Calculated properties

Within PBEsol, RuPdGa2 (Fm-3m) is found to have a cell volume per atom of 13.7 Å³/atom. Ga2AlPAs2 (Imm2) was studied in r2SCAN, where its cell volume per atom equals 21.9 Å³/atom. Within MACE-MPA-0 (machine-learned potential), ordered SrIn0.5Ga1.5O4 (R-3m) is found to have a cell volume per atom of 13.7 Å³/atom. KUO3 (Pm-3m) was studied in HSE06, where its cell volume per atom equals 15.8 Å³/atom. Mg2Pt5AsP (P4mm) was studied in LDA, where its cell volume per atom equals 15.6 Å³/atom. Within r2SCAN, Cd3Pb5Sn2Se4Te6 (C2) is found to have a cell volume per atom of 30.5 Å³/atom. Y2ZnAuAl4 (Pm) was studied in PBEsol, where its cell volume per atom equals 18.8 Å³/atom. SrCa2LaNi8 (R3m) was studied in SevenNet-0 (machine-learned potential), where its cell volume per atom equals 16.1 Å³/atom. Within r2SCAN+D3(BJ)-ATM, MoSTe (Pmmn) is found to have a cell volume per atom of 22.3 Å³/atom. Within PBEsol, Cs4Li3AgTi2Te8 (C2) is found to have a cell volume per atom of 35.2 Å³/atom. NaAlI4 (I-4) was studied in PBEsol, where its cell volume per atom equals 45.2 Å³/atom. Experimentally, NaAlI4 (Pnma) has a volume of 41.29 Å³/atom (diffraction). YSc2InN4 (C2/m) was studied in SevenNet-0 (machine-learned potential), where its cell volume per atom equals 12.7 Å³/atom. Mg3Ru2PtSn3 (P-62m) was studied in SevenNet-0 (machine-learned potential), where its cell volume per atom equals 18.0 Å³/atom. Within r2SCAN, ordered ScZrFeSi1.5Ge0.5 (Cm) is found to have a cell volume per atom of 16.2 Å³/atom. Ca3Mg2Ga4 (C2/m) was studied in MACE-MPA-0 (machine-learned potential), where its cell volume per atom equals 24.6 Å³/atom. Within MACE-MPA-0 (machine-learned potential), Pr2CuO4 (I4/mmm) is found to have a cell volume per atom of 14.2 Å³/atom. Measurements on it find a volume of 13.69 Å³/atom (diffraction).